DFT results

[DFT (PBE)] Ge (space group P43212), neutral Ge vacancy (site 1 of 2), 24-atom cell: mean radial displacement of the defect's first coordination shell (positive outward) = 0.255 Å, largest displacement magnitude among host-lattice atoms = 0.770 Å
[rSCAN] Ba2ReGeO6 (space group P-3m1): total magnetic moment per atom = 0.30 μ_B/atom
[DFT (PBEsol)] In2Ga2AlAs5 (space group Cm), (010) surface, 4.1 Å film: ionisation energy = 5.31 eV
[r2SCAN meta-GGA] BaGe3 (space group R-3m) (remark: doubtful): D(E) averaged from about 0.4 eV below to about 0.4 eV above E_F = 0.396 states/eV per atom
[r2SCAN meta-GGA] hcp Al (space group P63/mmc): D(E) averaged from about 0.4 eV below to about 0.4 eV above E_F = 0.402 states/eV per atom
[DFT (PBE)] MgZnO2 (space group P3m1), N substituting for O (site 6 of 6), 1 in 18 (remark: doubtful: the moment doesn't fit the electron count, so bands are partly filled on this k-mesh): net spin magnetisation per cell = 0.748 Bohr magnetons, max. atomic spin moment m_s = 0.367 Bohr magnetons
[PBEsol+D3] Sn3ZnO4 (space group Pmm2), neutral zinc-on-tin antisite (site 2 of 2), 32-atom cell, from the pure elements (remark: doubtful: it includes the strain energy of another functional's geometry): E_f = 0.65 eV
[SevenNet-0 (machine-learned potential)] TiMo3N4 (space group P-6m2), neutral titanium vacancy, 32-atom cell, from the pure elements: E_f = 3.07 eV
[r2SCAN+rVV10] In3GaSe3S (space group Pm), 2D slab, 2 layers (remark: doubtful): harmonic mean of the directional hole effective masses = 3.386 m0
[PBE+D3(BJ)] BiSbTe3 (space group R3m), sheet, 3 layers: computed bandgap = 0.34 eV
[PBE+D3] Ga3As2Sb (space group P3m1), substitutional germanium on the antimony site (site 2 of 2), 1 in 6: computed electronic gap between occupied and empty levels = 0.000 eV
[HSE06 hybrid DFT] LuYO3 (space group P3m1), substitutional calcium on the lutetium site, 1 in 6: computed width of the largest electronic gap close to E_F = 5.794 eV, computed electronic gap between occupied and empty levels = 0.000 eV
[DFT (PBE)] rocksalt sodium bromide, (001) slab, 9.1 Å film: CBM depth below vacuum = 2.20 eV; vs experimental value: NaBr (Fm-3m): electron affinity 0.4 eV (experimental parameter quoted from the review by Poole et al.)
[r2SCAN meta-GGA] naquite (iron monosilicide), (001) slab, 8.8 Å film (remark: doubtful: it includes the strain energy of another functional's geometry): E_surf = 2.15 J/m²
[PET-OMAD-S (machine-learned potential)] LiGaSe2 (space group Cm): largest normal-mode wavenumber at the simulation cell's Brillouin-zone center = 440.8 1/cm
[DFT (PBEsol)] Ge2Si7C (space group Cm): cell length a = 12.35 Å, b-axis lattice constant = 3.709 Å, lattice constant c = 9.172 Å